DFT results

Crystal, Space group, System, Theory, Remark, Cell volume per atom [Å³/atom], experiment
MgZn5O6, P-4m2, uniaxially strained by -1.5% along [100], DFT-PBE, -, 12.3, -
PbCdSeTe, R3m, -, PET-OMat-S (machine-learned potential), -, 29.3, -
WTiO4, Cmmm, ε_biax = +1% in the (010) plane, DFT-PBEsol, -, 10.9, -
Hg3PO4Cl, P213, -, DFT-PBE, -, 15.9, volume = 15.83 Å³/atom (diffraction)
ordered SnS0.25Se1.75, Pm, -, rev-vdW-DF2, -, 26.5, -
Ga2NAs, Cm, -, DFT-r2SCAN, -, 16.5, -
Fe, Fm-3m, -, DFT-r2SCAN, doubtful, 12.2, volume = 11.58 Å³/atom (diffraction)
TiW3, C2/m, -, DFT-r2SCAN, -, 15.9, -
ilmenite NiTiO3, -, -, PET-OMat-S (machine-learned potential), -, 10.4, volume = 10.08 Å³/atom (diffraction)
SnZr2WSe8, P3m1, -, optB88-vdW, -, 25.1, -
ZnSiO3, Imm2, relaxed from the Cm phase, DFT-PBEsol, -, 8.7, ZnSiO3 (C2/c): volume = 11.05 Å³/atom (diffraction)
In3PAsSb, Cm, -, PBE+D4, -, 29.7, -
YScGaN3, Cm, ε_biax = -1% in the (001) plane, PET-OMAD-S (machine-learned potential), -, 11.6, -
Fe5Co2Ni3, P2/m, uniaxially strained by +1% along [010], MEAM (force field), -, 11.5, -
CaCdSbI, Pmm2, 1 GPa, DFT-PBE, -, 42.0, -
P2TaOsO8, I-4, -, DFT-PBE, -, 10.2, -